First-principles data

compound & symmetry & system & theory & remark & result & expt. \\
\hline
BiSO & I4/mmm & $\mathrm{Vac_{Bi}}^{×}$, 30-atom supercell, elemental reference states & PBEsol & doubtful & defect formation energy 3.43 eV & - \\
Zr6RhSn & Pm-3 & Pt substituting for Rh, 1 in 4 & r²SCAN & - & density of states within about 0.4 eV of the Fermi level 1.043 states/eV per atom & - \\
Sr2Au2Bi & - & (110) film, about 14 Å thick (on the ordered crystal's own axes), with Ca for the outermost Sr & HISS & doubtful & work function 2.98 eV & - \\
MnFe$_6$Al$_5$ & - & slab model of the (010) surface, ≈12-Å-thick layer, film plane {110} in the underlying cubic frame, outermost Al exchanged for Ga & PBEsol+DMFT & - & largest lasting moment of a d shell in the paramagnet 2.322 μB; largest instantaneous moment of a d shell 2.814 μB & - \\
Fe$_3$Pt & I4/mmm & (100)-oriented surface, d$_{slab}$ = 5.5 Å & PBEsol & - & density of states within about 0.2 eV of the Fermi level 1.087 states/eV per atom; spin polarisation near the Fermi level -59.88 %; largest spin moment on one atom 2.981 μB & - \\
Pd7In3 & C2/m & - & HSE06 & - & density of states within about 0.2 eV of the Fermi level 0.225 states/eV per atom & - \\
Sc$_4$Pt$_2$PdAg & R$\bar{3}$m & - & r²SCAN & - & density of states within about 0.4 eV of the Fermi level 0.637 states/eV per atom & - \\
tetragonal platinum(II) sulfide & - & $\mathrm{Si_{S}}$, 1 of 16 replaced & HSE06 & - & computed widest gap near the Fermi level 0.648 eV; computed gap between filled and empty levels 0.501 eV; net spin moment of the cell 2 μB; largest spin moment on one atom 0.185 μB & undoped PtS (P42/mmc): optical gap 1.4 eV (at an unstated temperature, by diffuse reflectance) \\
rock-salt ZnO & Fm-3m & Ca substituting for Zn, 1 in 27 & HSE06 & - & computed widest gap near the Fermi level 2.771 eV; computed gap between filled and empty levels 2.771 eV & undoped ZnO (wurtzite, P63mc): band gap 3.4 eV (300 K) \\
PuOI & P4/nmm & atomically thin sheet, 2L & HSE12s & - & net moment 1.67 μB per atom & - \\
chalcopyrite copper aluminum ditelluride & - & $\mathrm{Ge_{Te}}$, 1 of 16 replaced & HSE06 & doubtful: it includes the strain energy of another functional's geometry & substitution energy 2.79 eV & - \\
thortveitite (Sc2Si2O7) & C2/m & Br substituting for O (site 3 of 3), 1 in 21 & r²SCAN & - & net spin moment of the cell 1 μB; largest spin moment on one atom 0.272 μB & - \\